| Compound | Space group | Case | Method | Average volume per atom [Å^3/atom] | experiment |
|---|---|---|---|---|---|
| CsLiCu<sub>2</sub>Cl<sub>6</sub> | No. 119 | at 1.5 GPa | PBEsol | 21.4 | - |
| In<sub>4</sub>Al<sub>2</sub>P<sub>3</sub>Sb<sub>3</sub> | No. 156 | +0.75% uniaxial strain along [0001] | MACE-MPA-0 (machine-learned potential) | 29.2 | - |
| PbZnTe2 | R3m | - | AM05 | 36.9 | - |
| BiSb3Se4Te2 | Pm | +0.8% biaxial strain in the (001) plane | PBE+D3 | 29.6 | - |
| NaSnO3 | P4mm | - | PBEsol | 14.8 | - |
| In<sub>2</sub>SbAs | No. 160 | - | r2SCAN | 31.8 | - |
| GaZr | No. 187 | - | PBE | 20.1 | GaZr (I41/amd): volume = 19.20 Å³/atom (diffraction) |
| Li2BiNbO6 | R3 | - | PBEsol | 11.8 | - |